Computed values

Experiment gives CaCN2 (R-3m) a volume of 14.54 Å³/atom (diffraction). DFT-r2SCAN gives CaCN2 [I4/mcm, No. 140] a volume of 12.1 Å³ per atom. r²SCAN+rVV10 gives CsBiSe2 [C2/c, No. 15] a volume of 40.5 Å³ per atom. Experiment gives VO (Fm-3m) a volume of 8.57 Å³/atom (diffraction). r²SCAN+U gives VO [Pbcm] a volume of 10.0 Å³ per atom. DFT-r2SCAN predicts that Mo2Mn3Al [P6_3/mmc, No. 194] has a volume of 13.8 Å³ per atom. HSEsol gives CsRbSn2I6 [Pm, No. 6] a volume of 44.7 Å³ per atom. DFT-r2SCAN gives TaVC [Pca21] a volume of 12.3 Å³ per atom. DFT-r2SCAN gives BaGd2O4 [Pnma, No. 62] a volume of 16.1 Å³ per atom. HSEsol predicts that Cs2AlH3 [P6_3mc, No. 186] has a volume of 26.0 Å³ per atom. r²SCANh gives Li3TlCl6 [R3, No. 146] a volume of 21.1 Å³ per atom. DFT-r2SCAN gives NaMgI3 [C2/c, No. 15] a volume of 39.7 Å³ per atom. DFT-r2SCAN gives K4CuO4 [P-1] a volume of 17.9 Å³ per atom. DFT-PBE predicts that Mg2In5Ga [P4/mmm, No. 123] has a volume of 24.5 Å³ per atom.